Computed values

r2SCAN+rVV10 run on C4H8Li2O8 (P-1) finished: average volume per atom = 8.4 Å3/atom; vs experimental value: volume 8.76 Å³/atom (120 K, diffraction)
r2SCAN+U shifted to the HSE06 gap run on TiV3O8 (Cc) finished: long-wavelength refractive index = 2.36, high-frequency dielectric constant = 5.55, 589 nm refractive index = 2.61, long-wavelength refractive-index anisotropy = 0.131, birefringence (λ = 589 nm) = 0.172, direct absorption edge (α = 1 μm⁻¹) = 2.35 eV
r2SCAN+rVV10 run on orthorhombic Cs2InP (Amm2, #38) finished: minimum In–P interatomic distance = 2.61 angstrom, minimum Cs–P interatomic distance = 3.68 angstrom
r2SCAN shifted to the HSE06 gap run on monoclinic Ba5Zr2N6 (C2/c, #15) finished: long-wavelength refractive index = 2.36, high-frequency dielectric constant = 5.58, 589 nm refractive index = 2.55, long-wavelength refractive-index anisotropy = 0.060, birefringence (λ = 589 nm) = 0.094, direct absorption edge (α = 1 μm⁻¹) = 2.62 eV
r2SCAN run on hexagonal Hf2TaInC2 (P6_3/mmc, #194) finished: 5d-projected electron count per Hf site in the occupied bands = 3.0, EF-referenced center of mass of the occupied Hf 5d partial DOS = -3.39 eV, 5d-projected electron count per Ta site in the occupied bands = 3.7, 5s-projected electron count per In site in the occupied bands = 1.1, EF-referenced center of mass of the occupied In 5s partial DOS = -5.69 eV, 5p-projected electron count per In site in the occupied bands = 2.2
r2SCAN+rVV10 run on triclinic C7H14N2O4 (P-1, #2) finished: elastic stiffness C45 = 2.3 GPa, elastic stiffness C46 = -1.0 GPa, elastic stiffness C56 = -0.6 GPa
r2SCAN run on monoclinic Cs3Ba2NpO6 (C2/m, #12) finished: energy above hull (E_hull) = 0.0 meV per atom, cohesive energy per atom = 4.85 eV/atom, ρ_calc = 6.39 g cm⁻³
r2SCAN run on tetragonal WMnNi2 (I4/mmm, #139) finished: G-modulus = 105 GPa, Young's modulus = 272 GPa, ν = 0.29, ρ_calc = 12.2 g cm⁻³, bulk modulus = 219 GPa, AU = 1.6
r2SCAN+rVV10 shifted to the HSE06 gap run on CsNa2Au3Sb2 (R-3m) finished: index of refraction at 589 nm for light polarized perpendicular to the c-axis = 4.13, index of refraction for c-polarized light (589 nm) = 4.18
r2SCAN+U+rVV10 run on (NH4)2Cu3(PO3F)4 (P21/c) finished: total magnetic moment per atom = 0.00 μ_B/atom
r2SCAN run on hexagonal Mn7B3 (P6_3mc, #186) finished: minimum Mn–B interatomic distance = 2.10 angstrom
r2SCAN run on monoclinic Mg3Au4Ga2 (C2/m, #12) finished: free-carrier plasma frequency = 6.63 eV, r.m.s. Fermi speed = 10.7 ×10⁵ m/s, ρ0λ product = 12.5 ×10⁻¹⁶ Ω m², minimum plasma energy ħω_p = 6.38 eV, ħω_p (max) = 6.90 eV, electrical resistivity times electron mean free path (ρ·λ) for transport along the best axis = 11.9 ×10⁻¹⁶ Ω m²
r2SCAN + SOC run on monoclinic In2ZrF6 (C2/m, #12) finished: VB spin splitting = 0.00 meV, valence-band spin-splitting coefficient α = 0.00 eV Å, CB spin splitting = 0.00 meV, SOC-induced spin-splitting parameter α (conduction band) = 0.00 eV Å
r2SCAN run on Li2Mo3S4 (P1) finished: conduction-band density-of-states effective mass = 3.2 m_e, effective density of states for electrons at T = 300 K = 1.5e+20 cm⁻³, CB1–CB2 separation = 0.16 eV, hole effective mass mp* = 2.7 m_e, valence-band density-of-states effective mass = 4.8 m_e, effective DOS Nv (T = 300 K) = 2.7e+20 cm⁻³
r2SCAN+rVV10 run on Sb6O5F8 (P1) finished: energy above hull (E_hull) = 56 meV per atom, cohesive energy per atom = 4.02 eV/atom, ρ_calc = 4.98 g cm⁻³, formation energy per atom including spin-orbit coupling = -1.999 eV/atom
r2SCAN run on Y2Pd3AlSi4 (P-4m2) finished: free-carrier plasma frequency = 4.13 eV, r.m.s. Fermi speed = 6.33 ×10⁵ m/s, ρ0λ product = 20.1 ×10⁻¹⁶ Ω m², minimum plasma energy ħω_p = 2.61 eV, ħω_p (max) = 4.72 eV, electrical resistivity times electron mean free path (ρ·λ) for transport along the best axis = 16.2 ×10⁻¹⁶ Ω m²
r2SCAN shifted to the HSE06 gap run on orthorhombic La2(HPO3)3 (Pnma, #62) finished: refractive index na at 589 nm = 1.72, index of refraction along b at a wavelength of 589 nm = 1.70, index of refraction for c-polarized light (589 nm) = 1.70
r2SCAN+rVV10 run on trigonal Ta3SBr4Cl3 (P3m1, #156) finished: hole effective mass mh* in the (001) plane = 7.0 m_e, m*h,∥c = 11 m_e
r2SCAN run on tetragonal MgPd4Zn2Ge (P4/mmm, #123) finished: elastic stiffness C11 = 216 GPa, elastic stiffness C12 = 76.9 GPa, elastic stiffness C13 = 133 GPa, elastic stiffness C33 = 148 GPa, elastic stiffness C44 = 65.7 GPa, elastic stiffness C66 = 6.6 GPa
r2SCAN run on cubic ordered Hf0.75Ti0.25N (Pm-3m, #221) finished: minimum Hf–N interatomic distance = 2.23 angstrom, minimum Ti–N interatomic distance = 2.23 angstrom
r2SCAN+rVV10 shifted to the HSE06 gap run on trigonal Na3ScBr6 (P-31c, #163) finished: index of refraction at 589 nm for light polarized perpendicular to the c-axis = 1.80, index of refraction for c-polarized light (589 nm) = 1.82
HSE06 run on monoclinic Ba2Cu2PaS5 (C2/m, #12) finished: calculated direct gap Eg^dir = 1.31 eV
r2SCAN shifted to the HSE06 gap run on monoclinic CuSeO4 (P2_1/m, #11) finished: refractive index at 589 nm for light polarized at 44° to a = 1.90, index of refraction along b at a wavelength of 589 nm = 1.95, refractive index at 23° from [001] at a wavelength of 589 nm = 2.00
r2SCAN run on tetragonal ScRuAl (I4mm, #107), Ru-99 Mossbauer data finished: chemical isomer shift of Ru relative to ruthenium metal = -0.29 mm/s, nuclear quadrupole coupling constant of ruthenium = -0.29 mm/s, electric field gradient Vzz at Ru = -3.72 ×10²¹ V/m², η of the EFG at Ru = 0.00
r2SCAN run on orthorhombic FrClF4 (Immm, #71) finished: E(VB) − E(VB−1) = 0.12 eV
r2SCAN+rVV10 run on La5AlS4 (I4/m) finished: minimum La–S interatomic distance = 2.94 angstrom, minimum La–Al interatomic distance = 2.98 angstrom
r2SCAN run on tetragonal Ca8As5Br (I-4, #82) finished: non-SOC r2SCAN band gap = 1.86 eV
r2SCAN + SOC run on monoclinic KBiSn2F8 (P2/m, #10) finished: VB spin splitting = 0.00 meV, valence-band spin-splitting coefficient α = 0.00 eV Å, CB spin splitting = 0.00 meV, SOC-induced spin-splitting parameter α (conduction band) = 0.00 eV Å
r2SCAN+U run on Bi2CoFeO6 (P4mm) finished: 3d-projected electron count per Fe site in the occupied bands = 5.7, occupied Fe 3d band center relative to the valence band maximum = -5.34 eV, 2p-projected electron count per O site in the occupied bands = 5.1, occupied O 2p band center relative to the valence band maximum = -2.90 eV
r2SCAN run on triclinic Mg2Pd6BP (P-1, #2) finished: average volume per atom = 15.0 Å3/atom
r2SCAN run on tetragonal LaHfIr (P4/nmm, #129) finished: bulk modulus K = 102 GPa
r2SCAN+rVV10 run on monoclinic Tl3AgU2Se6 (C2/m, #12) finished: U-site μ_spin magnitude (incl. SOC) = 1.87 μ_B, total spin magnetization with SOC = 3.78 μB per formula unit